formula	space group	system	measured	theory	remark	result
Al2 As1 Ga1 N2	P3m1	-0.75% biaxial strain in the (10-10) plane	-	r2SCAN	-	density of states within about 0.4 eV of the Fermi level 0.106 states/eV per atom; energy relative to the unstrained cell 1.076 meV/atom; mean in-plane stress, positive in tension -1.811 GPa
Ag1 Cu1 In1	P-6m2	-	-	r2SCAN	-	formation energy 0.08 eV/atom
B2 Rh3	Imma	-	-	PBEsol	-	formation energy -0.29 eV/atom
ZrMo2O8	P-3m1	+2% uniaxial strain along [1-100], other dimensions held	-	rev-vdW-DF2	doubtful	hole mass (harmonic mean over directions) 3.317 m_e
Ca1 F2	P42/mnm	-	Ca1 F2 (Fm-3m): volume = 13.59 Å³/atom (diffraction)	PBEsol+U	-	volume 15.7 Å³/atom
As3 Ga1 In6 P4	R3m	-	-	PET-OMAD-S (machine-learned potential)	-	formation energy -0.21 eV/atom
Ag5Al6	Immm	at 3 GPa	-	r2SCAN	-	density of states within about 0.4 eV of the Fermi level 0.281 states/eV per atom
Ir4 Pd1 V5	P4/mmm	-	-	r2SCAN	-	density of states within about 0.2 eV of the Fermi level 1.021 states/eV per atom